First-principles data

| Compound | Space group | System | Method | Atomic volume [Å³/atom] | experiment |
|---|---|---|---|---|---|
| Ba2TiSnO6 | Amm2 | - | PET-MAD-S 1.6 (machine-learned potential) | 13.6 | - |
| ScGaAl2N4 | P3m1 | P3m1 order with 20% unlike pairs | AM05 | 11.6 | - |
| B1 strontium oxide | - | - | PET-OMAD-S (machine-learned potential) | 16.8 | volume = 17.01 Å³/atom (diffraction) |
| beta-yttrium disilicate | - | under uniaxial strain of -0.8% in the [001] direction | MACE-MPA-0 (machine-learned potential) | 13.4 | unstrained Y2Si2O7 (C2/m): volume = 12.92 Å³/atom (280 K, diffraction) |
| tetragonal InAl2F9 | P4/mmm | at 6 gigapascals | MACE-MPA-0 (machine-learned potential) | 13.8 | - |
| MgSO4 | Cmcm | - | PBEsol+U | 11.1 | volume = 11.03 Å³/atom (300 K, diffraction) |
| CdHgS2 | P3m1 | -1% uniaxial strain along [0001] | DFT-PBEsol | 25.1 | - |
| SnSi3Ge4 | Pmm2 | -3% biaxial strain in the (001) plane | DFT-r2SCAN | 22.0 | - |
| tetragonal KBiNb2O6 | P4/mmm | - | DFT-PBEsol | 13.2 | - |
| monoclinic ordered Ge1.5Si1.5N4 | Cc | (100) in-plane biaxial strain of -1% | DFT-PBEsol | 11.3 | - |
| trigonal CoCu | P3m1 | - | DFT-PBE | 11.4 | - |
| monoclinic Ni5Ge3 | C2/c | at 10 gigapascals | PW91 | 12.0 | - |
| PbTi2SnO6 | P4/mmm | - | DFT (LDA) | 11.7 | - |
| hexagonal WSeTe | P-6m2 | - | PBE+D3(BJ) | 22.0 | - |
| orthorhombic LaSO | Cmce | under uniaxial strain of -1.5% in the [100] direction | DFT-r2SCAN | 19.4 | unstrained LaSO (Cmce): volume = 19.43 Å³/atom (diffraction) |
| Ba3Sn2Te7 | I4/mmm | at 0.5 GPa | MACE-MPA-0 (machine-learned potential) | 37.9 | - |